Computed values

## Rh2CdPb3 (space group Fmmm)
HSE06 hybrid DFT results
min. optical phonon freq. at Γ (imag. as negative): -49.07 1/cm

## monoclinic CdZrGeO5 (space group #15)
HSE06 hybrid DFT results
V/N: 14.4 Å3/atom

## hexagonal SrO (space group #186)
r2SCAN meta-GGA results
low-frequency dielectric constant: 6.8
experiment: SrO (Fm-3m): static permittivity 13.3 (273 K, dielectric measurement at 2 MHz)

## NaAlSi (space group P-6m2)
DFT (PBEsol) results
density of states within about 0.2 eV of the Fermi energy: 0.247 states/eV per atom
Fermi velocity averaged over the Fermi surface: 5.339 10⁵ m/s

## hexagonal Sc2Cd (space group #194)
SevenNet-l3i5 (machine-learned potential) results
bulk elastic modulus: 55 GPa

## L12 MnNi3, uniaxial strain ∥ [001]: +1%
r2SCAN+rVV10 results
net spin moment: 1.38 μB/atom
experiment: unstrained MnNi3 (Cu3Au type, Pm-3m): saturation moment per atom 1.1 μB (0 K, ordered state)

## K2AgRhH6 (space group P-3m1)
PET-OMAD-S (machine-learned potential) results
enthalpy of formation: -0.27 eV per atom

## orthorhombic Pb2ZnS3 (space group #63)
PET-MAD-S 1.6 (machine-learned potential) results
enthalpy of formation: -0.65 eV per atom